We ran DFT (r2SCAN) on AgLa [Pm-3m] and found that its electronic density of states near the Fermi level (within about 0.2 eV) is 0.856 states/eV per atom, its average Fermi velocity is 5.292 10⁵ m/s, its Drude plasma energy ħω_p averaged over directions is 5.064 eV and its orientation-averaged ρλ product is 12.29 10⁻¹⁶ Ω m².
We ran DFT (PBEsol) on ordered Sc0.5In0.5N [P3m1] (-3% biaxial strain in (0001), no Poisson relaxation) and found that its strain energy is 31.20 meV atom⁻¹ and its mean biaxial stress (tension positive) is -11.91 GPa.
We ran PW91 on D022 vanadium trialuminide and found that its E_f is -0.29 eV/atom. In experiments on it, the formation enthalpy is -111 kJ/mol (at 298 K, by calorimetry).
We ran DFT (r2SCAN) on L12 YPt3 [Pm-3m] (-1% biaxial strain in the (001) plane) (remark: without LO-TO splitting) and found that its maximum zone-center phonon frequency (no LO-TO splitting) is 202 cm-1.
We ran DFT (PBEsol) on Cu2YLaO4 [P2/m] (remark: doubtful: it relaxed to a cell whose proportions differ from the given one's by over 8%) and found that its me* is 0.63 m0.
When SnAg2Au [P-6m2] is calculated with DFT (PBEsol), the bulk modulus B0 is 98 GPa.
We ran DFT (PBEsol) on ordered Ga0.5Al0.5As [P3m1] (under 8 GPa) and found that its relative volume change is -8.717 %.
We ran DFT (PBEsol) on Rh (rhodium) [Fm-3m] (under 5 GPa) and found that its a is 3.763 angstrom, its ρ is 12.83 g/cm³, its average distance from each atom to its closest neighbor is 2.661 angstrom, its minimum distance from Rh to its nearest neighbors is 2.661 angstrom, its longest Rh–X distance (X = first-shell neighbor) is 2.661 angstrom and its relative volume change is -1.602 %. Experiment gives Rh (cF4, Fm-3m) at ambient pressure a = 3.804 Å. Experiment gives Rh (ccp, Fm-3m) at ambient pressure a density of 12.41 g/cm³ (293 K).
We ran DFT (PBE) on AlCuRu [I4mm] (at the lattice parameters of NiCuAl) and found that its electronic density of states near the Fermi level (within about 0.2 eV) is 0.910 states/eV per atom and its average Fermi velocity is 3.097 10⁵ m/s.
We ran DFT (PBE) on NaNCO [R3m] and found that its directionally averaged hole effective mass (harmonic mean) is 2.724 m0.
We ran PET-MAD-S 1.6 (machine-learned potential) on rock-salt barium telluride (uniaxial strain ∥ [001]: +1.5%) and found that its orientation-averaged phonon thermal conductivity at 300 K is 7.104 W/(m·K), its phonon thermal conductivity κph in the plane normal to c at 300 K is 7.573 W/(m·K), its phonon thermal conductivity along the c-axis at 300 K is 6.165 W/(m·K) and its isotopically pure lattice thermal conductivity κ_pure at 300 K, averaged over x, y and z is 7.283 W/(m·K).
When AlSb [F-43m] (+1.5% uniaxial strain along [110]) is calculated with DFT (PBE), the theoretical band gap is 1.09 eV. When unstrained AlSb (F-43m) is measured, the band gap is 1.6 eV (300 K).
We ran DFT (PBEsol) on c-boron nitride (under biaxial strain of -1% in the (001) plane) and found that its bulk modulus B0 is 408 GPa. In the lab, unstrained BN (cubic, F-43m) shows a bulk modulus of 400 GPa.
We ran DFT (PBEsol) on RhRu [P4/mmm] and found that its electronic density of states near the Fermi level (within about 0.4 eV) is 1.082 states/eV per atom, its isotropic shear modulus μ (Hill approximation) is 201.0 GPa, its Young's modulus E in the Hill approximation is 499.5 GPa, its highest phonon frequency at q = 0 for the cell used in the calculation is 214.0 cm-1, its Poisson's ratio νH in the Hill approximation is 0.242 and its speed of sound (longitudinal, polycrystalline) is 6.843 km s⁻¹.
When tetragonal zirconia (under biaxial strain of +2% in the (001) plane) is calculated with DFT (PBEsol), the (001) out-of-plane strain is -0.759 %.
We ran DFT (PBEsol) on TiMoN2 [P-6m2] (at the lattice parameters of HfTiN2) (remark: doubtful) and found that its phonon-limited in-plane resistivity ρab at 300 K is 70.77 μΩ·cm, its c-axis electron-phonon resistivity at 300 K is 82.60 μΩ·cm, its electron-phonon interaction constant lambda is 1.371 and its electron mean free path (EMFP) at 300 K is 1.276 nm.
We ran PBE+D3(BJ) on 2H-SnS2 [P-3m1] (-2.25% uniaxial strain along [1-100], other dimensions held) and found that its average distance from each atom to its closest neighbor is 2.554 angstrom, its minimum distance from Sn to its nearest neighbors is 2.554 angstrom and its longest Sn–X distance (X = first-shell neighbor) is 2.578 angstrom.
We ran DFT (PBEsol) on ZB gallium arsenide (remark: without LO-TO splitting) and found that its maximum zone-center phonon frequency (no LO-TO splitting) is 268 cm-1. Measurements on GaAs (F-43m) find a highest zone-centre phonon of 269.1 cm⁻¹ (polycrystal, 295 K, micro-Raman).
When Zn2SSe [P-4m2] (-3% biaxial strain in the (001) plane) is calculated with DFT (PBEsol), the isotropic shear modulus μ (Hill approximation) is 30.48 GPa, the Young's modulus E in the Hill approximation is 81.23 GPa, the C11 is 133.0 GPa, the C12 is 40.69 GPa and the C13 is 65.62 GPa.
When O3-NaRhO2 [R-3m] is calculated with HSE06@PBE, the theoretical minimum direct band gap is 3.215 eV. In experiments on it, the band gap is 1.8 eV (298 K, UV-vis diffuse reflectance).
We ran MACE-MPA-0 (machine-learned potential) on ordered Hf0.5Ti0.5N [P4/nmm] (SL with (m, n) = (2, 2)) and found that its E_f is -1.79 eV/atom.
We ran DFT (PBEsol) on PtPdGe [I-4m2] and found that its orientation-averaged ρλ product is 11.32 10⁻¹⁶ Ω m², its bulk resistivity × MFP, basal plane is 17.60 10⁻¹⁶ Ω m², its ρλ product along [001] is 6.605 10⁻¹⁶ Ω m², its Poisson's ratio νH in the Hill approximation is 0.386, its speed of sound (longitudinal, polycrystalline) is 4.356 km s⁻¹ and its aggregate shear-wave velocity VS is 1.875 km s⁻¹.
When WTaGe4 [P4/mmm] is calculated with DFT (r2SCAN), the cell volume per atom is 15.5 Å³ per atom.
When Ag3Sn [Pm-3m] is calculated with DFT (PBE), the E_f is 0.00 eV/atom. When Ag3Sn (ε, Pmmn) is measured, the formation enthalpy is -16.7 kJ/mol (298 K, nominal composition Ag0.744Sn0.256, tin solution calorimetry).
We ran DFT (PBEsol) on Nb4Al2CN [P-3m1] and found that its cell volume per atom is 14.1 Å³ per atom.
When LiGaSb [P63mc] (on the lattice of LiGaGe) is calculated with DFT (PBEsol) (remark: doubtful), the average distance from each atom to its closest neighbor is 2.564 angstrom.
When CsCl-type TlCa [Pm-3m] is calculated with DFT (LDA), the cell volume per atom is 26.4 Å³ per atom. Experiment gives it a volume of 28.47 Å³/atom (diffraction).
We ran DFT (PBEsol) on inverse perovskite InSc3C and found that its ρ is 4.750 g/cm³, its average distance from each atom to its closest neighbor is 2.440 angstrom, its a is 4.506 angstrom and its average Sc-site bond length (2 nearest neighbors) is 2.253 angstrom. When it is measured, a = 4.54 Å (powder).
When chalcopyrite Ga2PAs [I-42d] is calculated with PET-OMAD-S (machine-learned potential) (remark: without LO-TO splitting), the maximum zone-center phonon frequency (no LO-TO splitting) is 359 cm-1.
We ran PET-OMAD-S (machine-learned potential) on zinc-blende ZnSe [F-43m] and found that its isotropic shear modulus μ (Hill approximation) is 27.78 GPa, its Young's modulus E in the Hill approximation is 72.56 GPa, its C11 is 85.27 GPa, its C12 is 50.92 GPa, its C44 is 38.34 GPa and its Poisson's ratio νH in the Hill approximation is 0.306. In the lab, ZnSe (F-43m) shows a shear modulus of 29 GPa (polycrystal, 298 K), a Young's modulus of 70.3 GPa (polycrystal, CVD material), a C11 of 80.96 GPa (single crystal), a C12 of 50.7 GPa (cubic), a C44 of 40.7 GPa (cubic, single crystal, 298 K) and a Poisson's ratio of 0.28 (polycrystal, CVD).
We ran DFT (PBEsol) on L12 Ni3Ge [Pm-3m] (uniaxial strain ∥ [111]: +2.4%) (remark: doubtful) and found that its phonon-limited in-plane resistivity ρab at 300 K is 38.06 μΩ·cm, its c-axis electron-phonon resistivity at 300 K is 41.02 μΩ·cm, its electron-phonon interaction constant lambda is 0.105 and its electron mean free path (EMFP) at 300 K is 11.84 nm.
We ran MACE-MPA-0 (machine-learned potential) on TiTa2Ru3 [P4/mmm] and found that its lowest optical phonon frequency at Γ (imaginary shown as negative) is 47.88 cm-1.